Simulation summary

Ca2NiHg [Cmcm, orthorhombic] | r2SCAN meta-GGA (remark: the magnetic order is undecided) | maximum on-site magnetic moment: 0.29 Bohr magnetons | magnetization: 0.00 T | Fermi-level spin polarization magnitude: 0.0 % | energy by which FM order is favored over the best competing order: -0.7 meV per magnetic atom
Ba5As3 [P63/mcm, hexagonal] | r2SCAN+rVV10 | maximum on-site magnetic moment: 0.06 Bohr magnetons | magnetization: 0.04 T
Ba2MnS3 [Pnma, orthorhombic] | r2SCAN+rVV10 | maximum on-site magnetic moment: 4.09 Bohr magnetons | magnetization: 0.00 T | energy by which FM order is favored over the best competing order: -51 meV per magnetic atom; vs expt.: ordered moment = 3.38 μB (orthorhombic Pnma, single crystal, for Mn, 4 K, single-crystal neutron diffraction)
KMnSb [Cmcm, orthorhombic] | r2SCAN+rVV10 | maximum on-site magnetic moment: 4.23 Bohr magnetons | magnetization: 0.00 T | energy by which FM order is favored over the best competing order: -293 meV per magnetic atom; vs expt.: KMnSb (P4/nmm): ordered moment = 4.1 μB (powder, for Mn, 11 K, neutron diffraction)